| Crystal | Symmetry | System | Functional | Remark | Result | expt. |
|---|---|---|---|---|---|---|
| Mg2OsGa3 | R-3m, rhombohedral | - | HSE | - | density of states within about 0.4 eV of the Fermi level 0.308 states/eV per atom | - |
| W3Pt2Ni | P4/mmm | - | MS-B86bl | - | volume 14.4 Å³/atom | - |
| C6H8N2O2 | P21/c, monoclinic | - | HSE06+D3 | - | volume 8.6 Å³/atom | volume 9.13 Å³/atom (100 K, diffraction) |
| CoPd5 | Cmmm, orthorhombic | spin spiral with a rotation angle of 120° | LDA | - | largest spin moment on one atom 2.136 μB | - |
| SrZn2O3 | Immm | - | r²SCAN | - | formation energy -2.06 eV/atom | - |
| Cd2Sn2Se3Te | P4mm | - | HSE | doubtful: it includes the strain energy of another functional's geometry | formation energy -0.43 eV/atom | - |
| Pd7Ag4 | C2/m, monoclinic | - | SevenNet-l3i5 (machine-learned potential) | - | volume 16.2 Å³/atom | - |
| ScTa6Nb2 | P-3m1, trigonal | - | r²SCAN | - | lattice constant a 4.704 Å; lattice constant c 8.727 Å; density 13.07 g/cm³; mean distance to the nearest neighbour 2.811 Å; shortest distance from Nb to its first shell of neighbours 2.747 Å; longest distance from Nb to its first shell of neighbours 2.908 Å | - |
| InScPt2Ga2 | P-3m1, trigonal | - | WC | - | density of states within about 0.2 eV of the Fermi level 0.457 states/eV per atom | - |
| Ca3P2O8 | Cmce, orthorhombic | - | r²SCAN | - | formation energy -3.04 eV/atom | Ca3P2O8 (β (low whitlockite), R3c): formation enthalpy -4120.8 kJ/mol (298 K) |
| ordered Sc0.2Al0.8N | Immm, orthorhombic | biaxial ε_∥ = -3.6%, (001) plane | MACE-MPA-0 (machine-learned potential) | - | volume 8.7 Å³/atom | - |
| MgSn2Se3 | C2/m | C2/m order | MACE-MPA-0 (machine-learned potential) | - | transverse speed of sound in a polycrystal 1.970 km/s; elastic Debye temperature 222.2 K | - |
| Sr5Pt4 | C2/m | - | r²SCAN | - | density of states within about 0.2 eV of the Fermi level 0.354 states/eV per atom | - |
| Li2SrCrO4 | I-42m, tetragonal | - | GGA-PBEsol | without LO-TO splitting | highest zone-center phonon frequency 714 cm-1 | - |
| Ag2HgSnS2Te2 | C2 | - | evGW0@r2SCAN | - | calculated smallest direct gap 0.347 eV | - |
| Ga4BP5 | R3m, rhombohedral | external pressure of 6 GPa | r2SCAN+D3(BJ) | - | volume 17.3 Å³/atom | - |
| ordered Ga0.2Al0.8P0.2As0.8 | R3m, rhombohedral | - | LDA | - | calculated band gap 1.22 eV | - |
| Sc2Cu2Al2InSn | Cmmm, orthorhombic | biaxial ε_∥ = +1.5%, (100) plane | r²SCAN | - | longest distance from Sc to its first shell of neighbours 2.983 Å; strain normal to the (100) plane -1.170 % | - |
| LiYbAg2P2 | P-3m1, trigonal | - | r2SCAN+rVV10 | - | calculated band gap 0.00 eV | - |
| InPd6Te | P4/mmm | - | r²SCAN | - | volume 16.3 Å³/atom | - |
| ordered Ca2AsBr0.5I0.5 | R-3m, rhombohedral | - | GGA-PBEsol | without LO-TO splitting | highest zone-center phonon frequency 234 cm-1 | - |
| Ta8Co3NiAl12 | R-3m, rhombohedral | - | r²SCAN | - | volume 14.5 Å³/atom | - |
| ordered PbSe0.5Te0.5 | Cm, monoclinic | - | RPA@r2SCAN | - | formation energy -0.49 eV/atom | - |
| ScFeGe | I4/mmm, tetragonal | spins antiparallel between neighbouring (100) planes | AM05 | - | net magnetic moment 0.00 μB/atom | - |